Computed values

[PW91+SOC] LaYGeI2, sheet, -0.75% in-plane biaxial strain (remark: doubtful): electron affinity = 4.5 eV
[DFT-PBEsol] FeCo3 intermetallic (space group Pmmm, orthorhombic), ε = +2% along [010], all other strain components zero: mean distance to the nearest neighbour = 2.445 Å, shortest distance from Fe to its first shell of neighbours = 2.467 Å, longest distance from Fe to its first shell of neighbours = 2.498 Å
[DFT (LDA)] Ti2VCu3 intermetallic (space group P3m1, trigonal): lattice constant a = 2.572 Å, lattice constant c = 13.31 Å, density = 7.350 g/cm³, mean distance to the nearest neighbour = 2.552 Å, shortest distance from Ti to its first shell of neighbours = 2.572 Å, longest distance from Ti to its first shell of neighbours = 2.820 Å
[MACE-MPA-0 (machine-learned potential)] manganese iron indium oxide (MnFeIn4O8) (space group F-43m, cubic), +2% biaxial strain parallel to (001) (remark: not the ground state): energy relative to the unstrained cell = 5.603 meV/atom, mean in-plane stress, positive in tension = 3.193 GPa
[PW91] CaZn2Cu3 intermetallic (space group Cmmm, orthorhombic), +1.5% axial strain in the [100] direction: volume = 16 Å³ per atom
[revPBE] LiAlCo4Se8 (space group F-43m): formation energy = -0.4 eV per atom
[DFT-r2SCAN] PtSn4 (space group Ccce), -3% uniaxial strain along [001]: lattice constant b = 11.63 Å, density = 9.402 g/cm³, mean distance to the nearest neighbour = 2.796 Å, shortest distance from Sn to its first shell of neighbours = 2.796 Å, longest distance from Sn to its first shell of neighbours = 2.803 Å, mean transverse strain = 1.016 % [measured: PtSn4 (orthorhombic PtSn4 type, Ccce): a = 6.421, b = 11.359, c = 6.377 Å (single crystal, 300 K, Ccca setting, single-crystal X-ray diffraction, on the paper's own axes)]
[PBEsol+D3(BJ)] Na2HCl (space group R-3m), -0.5% biaxial strain in the (10-10) plane: energy relative to the unstrained cell = 0.141 meV/atom, mean in-plane stress, positive in tension = -0.250 GPa
[DFT-HSE06] Na2H2OTe (space group Pm, monoclinic): calculated smallest direct gap = 2.533 eV
[DFT-PBE] ordered MgIn0.5Ga0.5AlO4 (space group Pm, monoclinic): mean distance from the Mg site to its 4 nearest neighbours = 1.966 Å
[optB88-vdW] ScInSi2O7 (space group C2, monoclinic), at p = 3 GPa: mean electron effective mass = 0.54 electron masses
[optB88-vdW] tetragonal WSi2 (space group I4/mmm): density of states within about 0.2 eV of the Fermi level = 0.088 states/eV per atom